* GeO2 in P41212, at 4 GPa: PET-OMat-S (machine-learned potential) volume per atom 13.5 Å³ per atom [expt.: GeO2 (P42/mnm) at ambient pressure: volume 9.26 Å³/atom (diffraction)]
* titanium nitride in P63/mmc, -2% uniaxial deformation along [11-20]: PBEsol volume per atom 9.5 Å³ per atom [expt.: unstrained TiN (Fm-3m): volume 9.51 Å³/atom (diffraction)]
* Ni2In3 in P-3m1, under 3 GPa: PBEsol volume per atom 16.9 Å³ per atom [expt.: Ni2In3 (P-3m1) at ambient pressure: volume 17.65 Å³/atom (diffraction)]
* C54 RuAl2: PBE volume per atom 14.0 Å³ per atom
* Sr2HfSnO6 in I4/m: LDA volume per atom 13.0 Å³ per atom
* TaNb2N3 in Amm2, -1% uniaxial deformation along [100]: MACE-MPA-0 (machine-learned potential) volume per atom 10.8 Å³ per atom
* SiGe in R3m: GFN1-xTB (tight binding) volume per atom 23.1 Å³ per atom
* InLi3Se2 in Cmme, under 1.5 GPa: MACE-MPA-0 (machine-learned potential) volume per atom 24.1 Å³ per atom